Computed values

Calculations on Ta2Cu (P4/mmm) with SevenNet-l3i5 (machine-learned potential) (remark: doubtful: it relaxed to a cell whose proportions differ from the given one's by over 8%) yield a bulk modulus B0 of 182 GPa. Calculations on GaAl2N3 (C222, #21) (+3% biaxial strain in the (100) plane) with DFT (PBEsol) yield a theoretical electronic band gap of 2.84 eV. In the lab, GaAl2N3 (alloy, P63mc) shows a band gap of 4.87 eV (film, optical transmittance and reflectance). Calculations on Na2TaNbO6 (Fm-3m, #225) (+2% uniaxial strain along [110], other dimensions held) with DFT (PBEsol) yield a theoretical minimum direct band gap of 1.824 eV. With DFT (PBEsol), we obtain for ordered Ta0.5Nb0.5N (P-6m2, #187) (at 6 GPa) a volume of 10.3 Å³ per atom. Calculations on InGa2N3 (P3m1, #156) with PET-OMat-S (machine-learned potential) yield a volume of 13.2 Å³ per atom. Calculations on gamma-TiCu (-0.8% uniaxial strain along [100]) with DFT (PBE) yield a unit-cell edge length c of 5.943 Å, a calculated density of 6.402 g/cm^3, a mean nearest-neighbour distance of 2.606 Å, a min. Ti–1NN distance of 2.644 Å, a maximum first-shell Ti–neighbour separation r_max of 3.170 Å and an average Poisson strain of 0.294 %. In experiments on unstrained TiCu (amorphous), the density is 6.25 g/cm³. In experiments on unstrained TiCu (γ, tetragonal, P4/nmm), a = 3.13, c = 5.91 Å (X-ray powder diffraction). With PET-MAD-S 1.6 (machine-learned potential), we obtain for MnRuP2 (P21/m) (-1.5% biaxial strain in the (100) plane) an E_strain of 6.707 meV per atom and a mean biaxial stress (tension positive) of -5.891 GPa. With WC, we obtain for antiperovskite Co3InN (on the lattice of Co3CdN) a density of states within about 0.2 eV of the Fermi energy of 0.640 states/eV per atom, a spin polarization near the Fermi level of -28.70 % and a largest atomic spin magnetic moment of 0.855 μ_B.